Relaxed structures from a DFT study of Cu on Nb's site in LiNbO3 (R3c)

They can include metastable forms and reference structures, such as a clean host or a free molecule. Learned potentials proposed many of the starting structures, and made any amorphous part.

A periodic cell (CuLi38Nb37O114, charge +3, atomic moments summing to 1 μB), relaxed in r2SCAN:
190
Lattice="7.7065 10.3818 4.6279 12.8441 -1.4831 -4.6279 -5.1376 11.8649 -4.6279" pbc="T T T"
O 8.588 8.889 -7.862
O 6.031 10.473 -7.676
O 8.536 11.767 -7.749
Cu 7.72 10.275 -7.096
Li 7.727 13.434 -7.053
Li 10.332 8.833 -6.983
Li 5.042 8.896 -7.008
Nb 10.272 5.932 -6.236
Nb 2.564 10.392 -6.234
Nb 10.246 14.829 -6.237
O 9.594 7.517 -5.364
O 4.587 7.571 -5.384
O 11.733 9.09 -5.368
O -0.879 10.218 -5.352
O 4.284 10.212 -5.375
O 9.19 13.419 -5.383
O 6.815 14.502 -5.364
O 11.916 14.643 -5.351
O 11.843 17.909 -5.353
O 12.146 3.036 -5.346
O 9.286 4.581 -5.346
O 6.85 5.761 -5.345
O 11.943 5.77 -5.34
O 1.595 9.033 -5.337
O 7.052 9.289 -5.311
O 9.038 10.32 -5.296
O 1.885 11.928 -5.346
O 12.13 11.953 -5.336
O 4.126 13.448 -5.341
O 9.575 16.348 -5.325
O 7.792 10.289 -4.723
Li 12.806 16.297 -4.671
Li 10.275 2.995 -4.637
Li 2.56 7.412 -4.611
Li 12.885 7.405 -4.627
Li -0.001 11.864 -4.641
Li 7.692 16.37 -4.613
Li 7.791 7.319 -4.527
Li 4.933 11.868 -4.481
Li 10.27 11.942 -4.547
Nb 10.226 0.062 -3.989
Nb -2.552 13.354 -3.969
Nb 15.398 17.708 -4.006
Nb 7.708 4.429 -3.908
Nb 12.82 4.466 -3.905
Nb 10.348 8.797 -3.859
Nb 0.01 8.928 -3.898
Nb 5.037 8.922 -3.884
Nb 2.522 13.365 -3.917
Nb 12.846 13.372 -3.916
Nb 10.281 17.793 -3.901
Nb 7.8 13.506 -3.841
O 8.601 -0.17 -3.051
O 3.256 6.03 -3.051
O 6.16 7.597 -3.098
O 10.921 10.437 -3.078
O 16.088 10.45 -3.054
O 5.804 10.474 -3.084
O 8.704 12.026 -3.061
O 6.07 13.128 -3.137
O 16.309 13.171 -3.057
O 6.169 16.423 -3.052
O 16.415 16.421 -3.057
O 10.977 1.513 -3.028
O 5.813 1.55 -3.046
O 3.563 3.103 -3.046
O 8.71 3.062 -3.032
O 13.84 3.106 -3.045
O 11.169 4.249 -3.007
O 6.03 4.277 -3.039
O 8.389 5.972 -3.033
O 13.533 5.993 -3.028
O 11.276 7.462 -3.001
O 0.999 7.556 -3.034
O -1.666 8.71 -3.035
O 8.637 8.687 -3.029
O 13.715 8.714 -3.05
O 3.427 8.769 -3.007
O 0.655 10.477 -3.019
O -1.641 11.999 -3.012
O 3.532 12.013 -3.037
O 13.829 12.002 -3.039
O 0.846 13.195 -3.031
O 11.174 13.195 -3.037
O -1.924 14.879 -3.039
O 3.251 14.895 -3.047
O 13.541 14.929 -3.047
O 8.49 14.958 -2.982
O 0.988 16.44 -3.049
O 11.308 16.469 -3.017
O 3.468 17.615 -3.048
O 8.604 17.632 -3.023
O 13.797 17.698 -3.005
O 10.94 19.351 -3.039
Li 7.679 1.483 -2.294
Li -0.011 5.948 -2.307
Li 15.423 5.923 -2.313
Li 5.143 5.964 -2.318
Li 2.528 10.425 -2.258
Li 7.707 10.398 -2.273
Li 12.825 10.38 -2.315
Li 5.162 14.816 -2.332
Li 15.437 14.82 -2.297
Li -0.032 14.867 -2.301
Li 7.72 19.308 -2.311
Li 10.263 5.88 -2.244
Li 10.351 14.871 -2.229
Nb 10.249 2.93 -1.6
Nb -0.009 2.995 -1.615
Nb 5.128 2.986 -1.615
Nb 2.543 7.394 -1.575
Nb 7.706 7.421 -1.594
Nb 12.888 7.411 -1.568
Nb 17.959 7.41 -1.617
Nb -0.022 11.916 -1.599
Nb 5.146 11.871 -1.609
Nb 10.277 11.874 -1.603
Nb 15.385 11.868 -1.63
Nb 2.587 16.285 -1.631
Nb 12.896 16.321 -1.607
Nb 7.697 16.38 -1.555
Nb 5.163 20.749 -1.625
O 1.911 0.077 -0.786
O 19.541 10.512 -0.76
O 6.823 11.701 -0.752
O 4.475 13.434 -0.769
O 4.164 19.373 -0.779
O 1.669 20.568 -0.766
O 4.143 1.608 -0.718
O 1.669 2.808 -0.749
O 6.807 2.795 -0.732
O 4.434 4.507 -0.725
O 9.626 4.477 -0.71
O 1.561 6.042 -0.715
O 6.694 6.059 -0.746
O 11.864 6.054 -0.715
O 4.235 7.241 -0.731
O 9.377 7.216 -0.715
O 14.553 7.239 -0.71
O 1.88 8.967 -0.725
O 7.018 8.969 -0.747
O 12.17 8.956 -0.737
O 17.287 8.956 -0.741
O 4.141 10.532 -0.728
O 9.28 10.513 -0.746
O 14.431 10.505 -0.733
O 1.631 11.694 -0.715
O 11.957 11.686 -0.748
O 17.092 11.707 -0.739
O 9.617 13.427 -0.725
O 14.734 13.413 -0.734
O 1.568 14.961 -0.729
O 6.728 14.97 -0.74
O 11.871 15.012 -0.712
O 4.246 16.152 -0.734
O 9.385 16.171 -0.706
O 1.864 17.848 -0.748
O 7.005 17.902 -0.708
Li 2.548 4.447 0.018
Li 7.703 4.465 -0.01
Li 5.132 8.9 0.007
Li 10.28 8.905 0.003
Li 15.418 8.898 0.021
Li 2.583 13.351 -0.003
Li 7.713 13.36 0.011
Li 12.834 13.357 0.01
Li 5.146 17.808 0.024
Nb 5.126 5.929 0.708
Nb 10.287 5.931 0.721
Nb 2.559 10.382 0.714
Nb 7.703 10.39 0.695
Nb 12.848 10.391 0.703
Nb 5.139 14.841 0.7
Nb 10.268 14.853 0.721
O 3.455 5.734 1.617
O 5.803 7.476 1.569
O 10.98 7.478 1.575
O 3.55 9.018 1.581
O 8.699 9.037 1.579
O 13.849 9.036 1.598
O 6.034 10.204 1.583
O 11.172 10.199 1.561
O 8.377 11.93 1.58
O 6.134 13.482 1.565
O 8.594 14.676 1.586
O 5.819 16.382 1.595
Li 7.696 7.426 2.26
Li 5.142 11.869 2.271
Li 10.263 11.855 2.287
Li 7.726 10.371 4.121

A periodic cell (CuLi16Nb15O48, charge +4, net moment 2 μB), relaxed in HSE06 with forces of up to 0.28 eV/Å left:
80
Lattice="-5.1376 -8.8986 0 -10.2753 0 0 -5.1376 -2.9662 -9.2559" pbc="T T T"
Li -12.799 -7.315 -9.245
Li -10.23 -3.009 -9.229
Nb -17.975 -10.358 -8.565
Nb -12.864 -10.308 -8.589
Nb -15.46 -6.089 -8.597
Nb -10.282 -5.914 -8.583
O -14.481 -4.497 -7.925
O -6.621 -2.88 -7.87
O -9.526 -10.446 -7.836
O -9.212 -7.149 -7.651
O -14.461 -10.641 -7.645
O -12.177 -8.953 -7.557
O -17.408 -8.833 -7.642
O -14.412 -7.301 -7.645
O -11.881 -6.25 -7.647
O -9.739 -4.386 -7.646
O -11.973 -2.748 -7.571
O -6.686 -6.031 -7.532
Li -10.241 -8.71 -7.093
Li -7.838 -4.441 -7.089
Li -12.701 -4.572 -7.025
Li -15.43 -8.921 -6.904
Cu -5.155 -2.828 -6.914
Nb -12.881 -7.441 -6.208
Nb -7.7 -7.397 -6.209
Nb -10.294 -2.92 -6.224
O -13.456 -5.854 -5.357
O -11.361 -4.26 -5.36
O -5.849 -3.842 -5.424
O -3.96 -2.828 -5.421
O -16.07 -10.329 -5.342
O -13.871 -8.731 -5.322
O -8.802 -8.676 -5.34
O -11.216 -7.711 -5.321
O -16.368 -7.633 -5.323
O -8.292 -5.818 -5.34
O -8.659 -3.203 -5.333
Li -10.281 -5.92 -5.237
O -4.997 -3.172 -4.653
Li -7.693 -10.248 -4.531
Li -15.333 -6.066 -4.519
Li -7.946 -1.485 -4.473
Nb -15.441 -8.893 -3.896
Nb -10.191 -8.688 -3.796
Nb -12.694 -4.616 -3.825
Nb -7.897 -4.433 -3.824
O -11.867 -9.133 -3.098
O -6.689 -5.659 -3.12
O -4.132 -4.747 -3.057
O -12.27 -2.972 -3.092
O -7.128 -2.893 -3.061
O -4.155 -1.258 -3.084
O -6.803 -9.136 -3.032
O -14.822 -7.382 -3.022
O -9.288 -1.292 -3.013
O -9.505 -7.297 -2.867
O -11.8 -5.903 -2.924
O -9.43 -4.591 -2.884
Li -7.552 -7.4 -2.352
Li -12.937 -7.497 -2.334
Li -5.149 -2.936 -2.296
Li -10.352 -2.845 -2.336
Nb -5.139 -5.879 -1.615
Nb -7.689 -1.458 -1.609
Nb -2.599 -1.484 -1.598
Nb -10.271 -5.959 -1.493
O -13.445 -8.801 -0.784
O -6.22 -7.186 -0.813
O -11.241 -1.768 -0.769
O -8.341 -8.882 -0.679
O -13.8 -6.128 -0.712
O -5.79 -4.374 -0.735
O -8.715 -2.75 -0.666
O -3.616 -2.804 -0.743
O -6.079 -1.67 -0.709
O -11.242 -7.259 -0.6
O -8.636 -6.068 -0.603
O -10.994 -4.437 -0.649
Li -15.46 -8.891 -0.362
Li -2.697 -4.459 -0.031

A periodic cell (CuLi16Nb15O48, charge +3, net moment 1 μB), relaxed in HSE06 with forces of up to 0.20 eV/Å left:
80
Lattice="-5.1376 -8.8986 0 -10.2753 0 0 -5.1376 -2.9662 -9.2559" pbc="T T T"
Li -12.814 -7.348 -9.254
Li -10.257 -2.989 -9.25
Nb -17.987 -10.365 -8.564
Nb -15.441 -6.004 -8.585
Nb -10.29 -5.903 -8.567
Nb -12.875 -10.345 -8.542
O -9.431 -10.531 -7.793
O -14.513 -4.472 -7.822
O -17.399 -8.826 -7.656
O -14.401 -7.245 -7.658
O -9.227 -7.166 -7.661
O -9.73 -4.376 -7.652
O -6.819 -2.851 -7.675
O -14.508 -10.591 -7.646
O -12.182 -8.905 -7.602
O -11.89 -6.207 -7.646
O -6.712 -6.046 -7.58
O -11.923 -2.764 -7.615
Li -10.235 -8.765 -7.119
Li -7.863 -4.439 -7.058
Cu -5.137 -3.072 -7.065
Li -12.732 -4.537 -7.011
Li -15.434 -8.887 -6.93
Nb -12.868 -7.44 -6.219
Nb -7.707 -7.41 -6.233
Nb -10.315 -2.907 -6.235
O -8.789 -8.701 -5.356
O -8.288 -5.824 -5.355
O -11.389 -4.23 -5.357
O -16.091 -10.317 -5.345
O -13.876 -8.734 -5.347
O -11.201 -7.714 -5.335
O -16.367 -7.619 -5.347
O -13.432 -5.892 -5.325
O -5.797 -3.998 -5.317
O -8.684 -3.202 -5.34
O -3.853 -3.022 -5.252
Li -10.297 -5.896 -5.053
O -5.043 -3.099 -4.684
Li -7.726 -10.272 -4.531
Li -15.314 -6.032 -4.528
Li -7.948 -1.495 -4.493
Nb -15.448 -8.879 -3.916
Nb -7.864 -4.444 -3.85
Nb -10.191 -8.7 -3.814
Nb -12.734 -4.562 -3.821
O -11.863 -9.146 -3.129
O -6.708 -5.682 -3.083
O -7.121 -2.893 -3.091
O -4.132 -1.247 -3.067
O -6.793 -9.116 -3.028
O -14.824 -7.369 -3.03
O -4.163 -4.714 -3.044
O -12.244 -2.95 -3.045
O -9.291 -1.275 -3.03
O -9.537 -7.284 -2.91
O -11.814 -5.854 -2.948
O -9.417 -4.606 -2.94
Li -12.909 -7.495 -2.335
Li -7.595 -7.392 -2.286
Li -10.323 -2.858 -2.313
Li -5.139 -2.938 -2.292
Nb -5.146 -5.886 -1.603
Nb -7.693 -1.496 -1.619
Nb -2.597 -1.46 -1.585
Nb -10.274 -5.925 -1.493
O -13.43 -8.816 -0.804
O -6.191 -7.208 -0.764
O -8.704 -2.791 -0.75
O -8.361 -8.846 -0.711
O -13.802 -6.125 -0.72
O -10.971 -4.393 -0.66
O -5.784 -4.374 -0.728
O -3.592 -2.784 -0.727
O -11.219 -1.692 -0.738
O -6.065 -1.689 -0.73
O -11.249 -7.243 -0.649
O -8.644 -6.076 -0.627
Li -15.382 -8.848 -0.505
Li -2.663 -4.445 -0.026

A periodic cell (CuLi16Nb15O48, charge +3, net moment 3 μB), relaxed in HSE06 with forces of up to 0.31 eV/Å left:
80
Lattice="-5.1376 -8.8986 0 -10.2753 0 0 -5.1376 -2.9662 -9.2559" pbc="T T T"
Li -10.26 -2.989 -9.253
Li -12.817 -7.359 -9.249
Nb -17.964 -10.358 -8.573
Nb -12.86 -10.35 -8.553
Nb -15.431 -5.972 -8.572
Nb -10.286 -5.905 -8.57
O -9.415 -10.47 -7.754
O -14.585 -4.441 -7.811
O -17.383 -8.827 -7.652
O -14.396 -7.234 -7.654
O -9.226 -7.166 -7.661
O -9.719 -4.382 -7.651
O -6.77 -2.877 -7.719
O -14.485 -10.611 -7.646
O -12.183 -8.916 -7.592
O -11.886 -6.214 -7.649
O -6.719 -6.067 -7.59
O -11.918 -2.766 -7.618
Li -10.242 -8.746 -7.106
Li -7.843 -4.447 -7.065
Li -12.753 -4.544 -7.037
Cu -5.106 -3.011 -7.037
Li -15.418 -8.887 -6.938
Nb -12.87 -7.435 -6.218
Nb -7.699 -7.406 -6.236
Nb -10.31 -2.912 -6.236
O -8.789 -8.687 -5.352
O -8.272 -5.815 -5.358
O -11.386 -4.237 -5.364
O -16.084 -10.319 -5.348
O -13.87 -8.732 -5.343
O -11.201 -7.704 -5.337
O -16.362 -7.621 -5.34
O -13.447 -5.88 -5.335
O -5.885 -3.959 -5.278
O -8.685 -3.204 -5.332
O -3.939 -2.982 -5.308
Li -10.281 -5.898 -5.066
O -5.077 -3.134 -4.619
Li -7.733 -10.273 -4.54
Li -15.319 -6.041 -4.526
Li -7.947 -1.495 -4.483
Nb -15.446 -8.884 -3.912
Nb -10.193 -8.693 -3.813
Nb -12.727 -4.571 -3.833
Nb -7.862 -4.444 -3.847
O -11.86 -9.141 -3.123
O -6.706 -5.683 -3.076
O -12.252 -2.955 -3.065
O -7.132 -2.89 -3.078
O -4.131 -1.248 -3.076
O -6.795 -9.112 -3.028
O -14.817 -7.382 -3.02
O -4.152 -4.734 -3.039
O -9.296 -1.279 -3.021
O -9.532 -7.285 -2.91
O -11.808 -5.854 -2.949
O -9.421 -4.609 -2.936
Li -12.902 -7.495 -2.325
Li -7.598 -7.393 -2.289
Li -10.326 -2.875 -2.314
Li -5.14 -2.932 -2.294
Nb -5.135 -5.886 -1.603
Nb -7.697 -1.501 -1.612
Nb -2.606 -1.47 -1.6
Nb -10.267 -5.908 -1.488
O -13.437 -8.819 -0.788
O -6.183 -7.216 -0.764
O -11.226 -1.718 -0.757
O -8.36 -8.854 -0.719
O -13.788 -6.124 -0.719
O -10.964 -4.399 -0.659
O -5.786 -4.385 -0.724
O -8.701 -2.796 -0.746
O -3.601 -2.791 -0.739
O -6.065 -1.689 -0.726
Li -15.398 -8.881 -0.558
O -11.247 -7.243 -0.648
O -8.632 -6.086 -0.627
Li -2.653 -4.441 -0.025

A periodic cell (CuLi16Nb15O48, charge +2, net moment 4 μB), relaxed in HSE06 with forces of up to 0.11 eV/Å left:
80
Lattice="-5.1376 -8.8986 0 -10.2753 0 0 -5.1376 -2.9662 -9.2559" pbc="T T T"
Nb -15.398 -5.97 -8.554
Nb -10.268 -5.93 -8.565
Nb -18.038 -10.396 -8.548
Nb -12.867 -10.391 -8.517
O -9.441 -10.64 -7.771
O -14.628 -4.466 -7.765
O -14.388 -7.267 -7.651
O -9.24 -7.216 -7.668
O -11.895 -6.229 -7.672
O -9.729 -4.399 -7.652
O -6.828 -2.911 -7.732
O -14.52 -10.594 -7.643
O -17.406 -8.868 -7.644
O -12.171 -8.941 -7.575
O -6.723 -6.106 -7.602
O -11.917 -2.79 -7.63
Li -10.219 -8.837 -7.134
Li -12.76 -4.563 -7.087
Li -15.423 -8.897 -6.95
Li -7.855 -4.452 -7.012
Cu -5.239 -3.147 -6.778
Nb -12.839 -7.437 -6.222
Nb -7.686 -7.42 -6.244
Nb -10.329 -2.914 -6.234
O -6.058 -4.367 -5.455
O -13.424 -5.862 -5.353
O -8.321 -5.857 -5.369
O -11.434 -4.205 -5.35
O -8.71 -3.213 -5.351
O -16.073 -10.312 -5.332
O -13.849 -8.728 -5.338
O -8.738 -8.686 -5.319
O -11.196 -7.713 -5.32
O -16.351 -7.632 -5.339
O -4.097 -2.578 -5.234
O -5.189 -1.923 -5.193
Li -10.265 -5.894 -4.776
Li -15.342 -5.936 -4.621
Li -7.596 -10.203 -4.456
Li -7.927 -1.522 -4.51
Nb -15.4 -8.863 -3.906
Nb -7.792 -4.482 -3.9
Nb -10.181 -8.754 -3.822
Nb -12.753 -4.573 -3.822
O -11.851 -9.164 -3.115
O -4.212 -4.649 -3.117
O -12.255 -2.946 -3.063
O -7.061 -2.926 -3.141
O -9.258 -1.301 -3.054
O -6.744 -9.109 -3.009
O -14.765 -7.348 -3.038
O -11.823 -5.851 -2.959
O -6.723 -5.741 -3.044
O -9.387 -4.652 -3.004
O -4.09 -1.233 -2.98
O -9.56 -7.304 -2.942
Li -5.125 -2.96 -2.359
Li -12.86 -7.489 -2.279
Li -7.619 -7.413 -2.265
Li -10.295 -2.909 -2.33
Nb -5.149 -5.916 -1.613
Nb -7.682 -1.52 -1.632
Nb -2.574 -1.476 -1.563
Nb -10.252 -5.929 -1.484
O -13.426 -8.859 -0.793
O -8.679 -2.823 -0.766
O -8.349 -8.847 -0.714
O -11.255 -7.248 -0.667
O -6.163 -7.214 -0.742
O -13.789 -6.145 -0.729
O -10.945 -4.407 -0.682
O -5.763 -4.396 -0.738
O -3.559 -2.803 -0.699
O -11.185 -1.718 -0.746
O -6.056 -1.715 -0.737
O -8.619 -6.104 -0.636
Li -15.381 -8.905 -0.239
Li -2.611 -4.47 -0.005
Li -7.666 -4.419 -0.003
Li -5.151 -0.014 0.001

A periodic cell (CuLi16Nb15O48, charge +1, net moment 3 μB), relaxed in HSE06 with forces of up to 0.31 eV/Å left:
80
Lattice="-5.1376 -8.8986 0 -10.2753 0 0 -5.1376 -2.9662 -9.2559" pbc="T T T"
Li -7.721 -7.442 -9.243
Nb -18.031 -10.394 -8.567
Nb -15.413 -5.983 -8.553
Nb -12.872 -10.389 -8.518
Nb -10.251 -5.922 -8.548
O -9.407 -10.681 -7.758
O -14.528 -10.581 -7.655
O -17.399 -8.886 -7.652
O -14.392 -7.28 -7.66
O -9.264 -7.257 -7.683
O -11.898 -6.221 -7.67
O -6.762 -6.186 -7.659
O -14.684 -4.5 -7.694
O -6.842 -2.897 -7.719
O -11.882 -2.809 -7.689
O -12.166 -8.937 -7.576
O -9.695 -4.421 -7.628
Li -10.211 -8.898 -7.167
Li -12.784 -4.54 -7.11
Li -15.44 -8.885 -6.954
Li -7.745 -4.483 -6.915
Cu -5.317 -3.194 -6.686
Nb -12.832 -7.425 -6.219
Nb -7.716 -7.421 -6.239
Nb -10.341 -2.904 -6.246
O -13.454 -5.861 -5.359
O -8.4 -5.929 -5.376
O -6.273 -4.331 -5.421
O -11.479 -4.181 -5.373
O -16.089 -10.303 -5.347
O -13.859 -8.725 -5.345
O -8.75 -8.739 -5.333
O -11.215 -7.713 -5.305
O -16.368 -7.625 -5.338
O -8.76 -3.182 -5.323
O -4.12 -2.608 -5.205
O -5.19 -1.911 -5.179
Li -5.142 -5.826 -4.715
Li -10.197 -5.797 -4.633
Li -7.604 -10.203 -4.46
Li -7.952 -1.515 -4.505
Nb -7.61 -4.456 -4.014
Nb -15.394 -8.842 -3.909
Nb -10.176 -8.773 -3.832
Nb -12.76 -4.565 -3.832
O -11.848 -9.181 -3.12
O -9.335 -4.719 -3.074
O -4.203 -4.64 -3.102
O -12.242 -2.946 -3.057
O -7.081 -2.918 -3.079
O -9.268 -1.294 -3.053
O -6.745 -9.108 -3.014
O -14.743 -7.362 -3.021
O -11.816 -5.846 -2.997
O -6.678 -5.765 -3.049
O -4.09 -1.246 -2.972
O -9.543 -7.344 -2.937
Li -10.235 -2.979 -2.393
Li -7.611 -7.401 -2.263
Li -5.108 -2.959 -2.31
Li -12.81 -7.47 -2.245
Nb -10.193 -5.877 -1.556
Nb -5.149 -5.917 -1.619
Nb -7.685 -1.522 -1.629
Nb -2.556 -1.472 -1.562
O -13.431 -8.853 -0.801
O -8.343 -8.841 -0.718
O -11.247 -7.202 -0.729
O -6.151 -7.217 -0.726
O -13.787 -6.139 -0.727
O -10.924 -4.378 -0.735
O -5.76 -4.394 -0.746
O -8.686 -2.811 -0.742
O -3.555 -2.795 -0.695
O -11.186 -1.689 -0.715
O -6.06 -1.712 -0.724
O -8.597 -6.092 -0.644
Li -15.367 -8.889 -0.164
Li -10.313 -8.863 -0.031
Li -7.655 -4.411 -0.004

A periodic cell (CuLi16Nb15O48, net moment 2 μB), relaxed in HSE06 with forces of up to 0.33 eV/Å left:
80
Lattice="-5.1376 -8.8986 0 -10.2753 0 0 -5.1376 -2.9662 -9.2559" pbc="T T T"
Nb -18.028 -10.379 -8.572
Nb -10.259 -5.917 -8.557
Nb -12.846 -10.398 -8.512
Nb -15.398 -5.946 -8.549
O -14.52 -10.579 -7.657
O -9.379 -10.641 -7.73
O -17.38 -8.869 -7.664
O -14.395 -7.278 -7.664
O -9.273 -7.251 -7.683
O -11.894 -6.185 -7.664
O -6.763 -6.17 -7.654
O -14.685 -4.483 -7.715
O -11.862 -2.794 -7.713
O -6.788 -2.831 -7.658
O -12.182 -8.893 -7.607
O -9.677 -4.418 -7.633
Li -10.211 -8.901 -7.108
Li -12.791 -4.506 -7.087
Li -15.437 -8.889 -6.973
Li -7.693 -4.46 -6.931
Cu -5.232 -3.127 -6.553
Nb -7.713 -7.406 -6.255
Nb -10.329 -2.903 -6.259
Nb -12.852 -7.422 -6.233
O -16.072 -10.29 -5.361
O -8.736 -8.737 -5.358
O -13.476 -5.857 -5.371
O -8.423 -5.936 -5.375
O -6.282 -4.357 -5.396
O -11.49 -4.158 -5.395
O -13.857 -8.719 -5.341
O -11.222 -7.729 -5.337
O -16.372 -7.615 -5.335
O -8.759 -3.182 -5.319
O -3.865 -2.722 -5.168
O -5.075 -2.07 -4.939
Li -5.151 -5.856 -4.721
Li -7.628 -10.258 -4.593
Li -10.266 -5.841 -4.629
Li -7.932 -1.513 -4.501
Nb -7.608 -4.477 -4.022
Nb -15.413 -8.848 -3.902
Nb -10.169 -8.838 -3.885
Nb -12.836 -4.496 -3.874
O -11.859 -9.228 -3.16
O -9.373 -4.738 -3.076
O -4.239 -4.647 -3.064
O -7.119 -2.949 -3.057
O -9.283 -1.3 -3.051
O -6.754 -9.095 -3.012
O -14.751 -7.36 -3.027
O -9.596 -7.375 -2.989
O -11.865 -5.781 -3.044
O -6.705 -5.787 -3.024
O -12.243 -2.928 -3.041
O -4.077 -1.214 -2.897
Li -5.148 -2.924 -2.49
Li -10.247 -2.994 -2.404
Li -12.801 -7.447 -2.289
Li -7.662 -7.404 -2.268
Nb -10.207 -5.864 -1.594
Nb -5.163 -5.916 -1.607
Nb -7.694 -1.517 -1.625
Nb -2.552 -1.479 -1.554
O -13.444 -8.856 -0.793
O -11.275 -7.202 -0.778
O -8.327 -8.844 -0.687
O -6.148 -7.227 -0.706
O -13.795 -6.131 -0.725
O -8.62 -6.114 -0.676
O -10.925 -4.378 -0.738
O -5.776 -4.404 -0.724
O -8.681 -2.821 -0.74
O -3.536 -2.796 -0.677
O -11.173 -1.685 -0.706
O -6.063 -1.702 -0.732
Li -10.311 -8.843 -0.062
Li -15.376 -8.896 -0.033
Li -12.838 -4.466 -0.004
Li -7.678 -4.441 -0.003

A periodic cell (CuLi16Nb15O48, charge -1, net moment 3 μB), relaxed in HSE06 with forces of up to 0.11 eV/Å left:
80
Lattice="-5.1376 -8.8986 0 -10.2753 0 0 -5.1376 -2.9662 -9.2559" pbc="T T T"
Li -5.14 -2.943 -9.173
Nb -17.996 -10.381 -8.537
Nb -12.834 -10.407 -8.541
Nb -15.403 -5.919 -8.527
Nb -10.274 -5.906 -8.536
O -14.489 -10.603 -7.67
O -17.347 -8.857 -7.659
O -12.192 -8.877 -7.668
O -14.403 -7.26 -7.665
O -9.267 -7.236 -7.677
O -6.766 -6.161 -7.651
O -11.833 -2.793 -7.683
O -6.704 -2.792 -7.66
O -9.33 -10.6 -7.643
O -11.898 -6.151 -7.646
O -14.767 -4.436 -7.638
O -9.621 -4.417 -7.649
Li -10.217 -8.88 -7.05
Li -15.424 -8.913 -6.975
Li -12.87 -4.408 -6.915
Li -7.606 -4.424 -6.908
Cu -5.129 -3.046 -6.376
Nb -12.859 -7.447 -6.241
Nb -7.719 -7.415 -6.232
Nb -10.277 -2.952 -6.23
O -16.072 -10.339 -5.352
O -13.868 -8.751 -5.361
O -8.743 -8.754 -5.378
O -11.209 -7.747 -5.367
O -11.28 -4.273 -5.376
O -10.98 -10.507 -5.275
O -16.364 -7.628 -5.334
O -13.46 -5.962 -5.327
O -8.367 -5.924 -5.346
O -6.2 -4.32 -5.34
O -13.774 -3.258 -5.317
O -8.672 -3.162 -5.32
Li -5.134 -5.879 -4.692
Li -2.643 -1.532 -4.732
Li -10.277 -5.849 -4.585
Li -7.778 -1.5 -4.606
Nb -12.902 -4.364 -3.98
Nb -7.596 -4.43 -3.972
Nb -15.427 -8.886 -3.909
Nb -10.241 -8.854 -3.895
O -11.812 -5.724 -3.077
O -9.306 -4.682 -3.051
O -4.152 -1.322 -3.05
O -11.896 -9.111 -3.039
O -6.779 -9.098 -3.023
O -14.771 -7.391 -3.025
O -9.602 -7.384 -3.021
O -6.693 -5.771 -3.014
O -4.201 -4.685 -3.008
O -12.201 -2.904 -3.023
O -7.058 -2.907 -3.024
O -9.278 -1.308 -3.037
Li -10.24 -2.995 -2.381
Li -12.795 -7.351 -2.336
Li -7.698 -7.381 -2.278
Li -5.124 -2.969 -2.333
Nb -10.29 -5.861 -1.639
Nb -5.147 -5.923 -1.599
Nb -7.708 -1.466 -1.601
Nb -2.552 -1.486 -1.604
O -11.298 -7.204 -0.761
O -13.484 -8.856 -0.72
O -8.349 -8.86 -0.731
O -6.15 -7.246 -0.722
O -13.798 -6.14 -0.696
O -8.665 -6.143 -0.715
O -10.92 -4.366 -0.726
O -5.778 -4.404 -0.72
O -8.707 -2.781 -0.717
O -3.576 -2.786 -0.729
O -11.22 -1.674 -0.686
O -6.079 -1.683 -0.704
Li -10.291 -8.831 -0.038
Li -7.713 -4.466 -0.037
Li -12.839 -4.445 -0.013

A periodic cell (CuLi16Nb15O48, charge -2, net moment 2 μB), relaxed in HSE06 with forces of up to 0.12 eV/Å left:
80
Lattice="-5.1376 -8.8986 0 -10.2753 0 0 -5.1376 -2.9662 -9.2559" pbc="T T T"
Li -5.128 -2.947 -9.11
Nb -17.988 -10.377 -8.542
Nb -12.841 -10.389 -8.542
Nb -15.403 -5.92 -8.541
Nb -10.273 -5.931 -8.523
O -14.495 -10.596 -7.674
O -9.312 -10.606 -7.653
O -17.336 -8.853 -7.668
O -12.22 -8.85 -7.68
O -14.41 -7.254 -7.668
O -9.292 -7.255 -7.651
O -6.778 -6.162 -7.682
O -11.911 -6.128 -7.653
O -11.832 -2.792 -7.677
O -14.806 -4.435 -7.639
O -9.621 -4.422 -7.649
O -6.717 -2.758 -7.643
Li -15.411 -8.898 -6.977
Li -10.304 -9.034 -6.912
Li -12.925 -4.355 -6.901
Li -7.573 -4.417 -6.909
Cu -5.137 -2.965 -6.306
Nb -12.847 -7.412 -6.23
Nb -7.71 -7.417 -6.228
Nb -10.271 -2.963 -6.228
O -16.061 -10.338 -5.355
O -13.847 -8.74 -5.355
O -11.222 -7.626 -5.357
O -8.343 -5.904 -5.364
O -11.272 -4.272 -5.368
O -10.872 -10.296 -5.321
O -8.669 -8.73 -5.334
O -16.34 -7.617 -5.346
O -13.5 -5.925 -5.334
O -6.202 -4.27 -5.319
O -13.757 -3.234 -5.317
O -8.661 -3.145 -5.326
Li -12.778 -10.398 -4.708
Li -5.145 -5.872 -4.71
Li -12.89 -1.523 -4.711
Li -10.269 -5.925 -4.587
Nb -10.31 -8.998 -3.966
Nb -12.913 -4.365 -3.967
Nb -7.599 -4.428 -3.967
Nb -15.411 -8.897 -3.911
O -9.674 -7.402 -3.071
O -11.847 -5.72 -3.07
O -9.312 -4.689 -3.074
O -11.939 -9.125 -3.025
O -6.769 -9.097 -3.027
O -14.766 -7.39 -3.023
O -6.694 -5.781 -3.017
O -4.216 -4.665 -3.007
O -12.2 -2.904 -3.023
O -7.066 -2.924 -2.999
O -9.296 -1.316 -3.021
O -4.138 -1.322 -3
Li -7.768 -7.402 -2.354
Li -10.253 -3.027 -2.358
Li -12.793 -7.364 -2.34
Li -5.137 -2.966 -2.317
Nb -10.277 -5.925 -1.691
Nb -5.153 -5.937 -1.599
Nb -7.71 -1.468 -1.599
Nb -2.557 -1.489 -1.6
O -11.306 -7.227 -0.766
O -8.654 -6.174 -0.752
O -10.886 -4.407 -0.756
O -13.494 -8.867 -0.703
O -8.341 -8.872 -0.715
O -6.13 -7.252 -0.705
O -13.793 -6.139 -0.708
O -5.779 -4.414 -0.713
O -8.703 -2.789 -0.715
O -3.567 -2.796 -0.713
O -11.213 -1.684 -0.699
O -6.078 -1.688 -0.706
Li -10.289 -8.848 -0.048
Li -12.8 -4.456 -0.034
Li -7.738 -4.48 -0.035
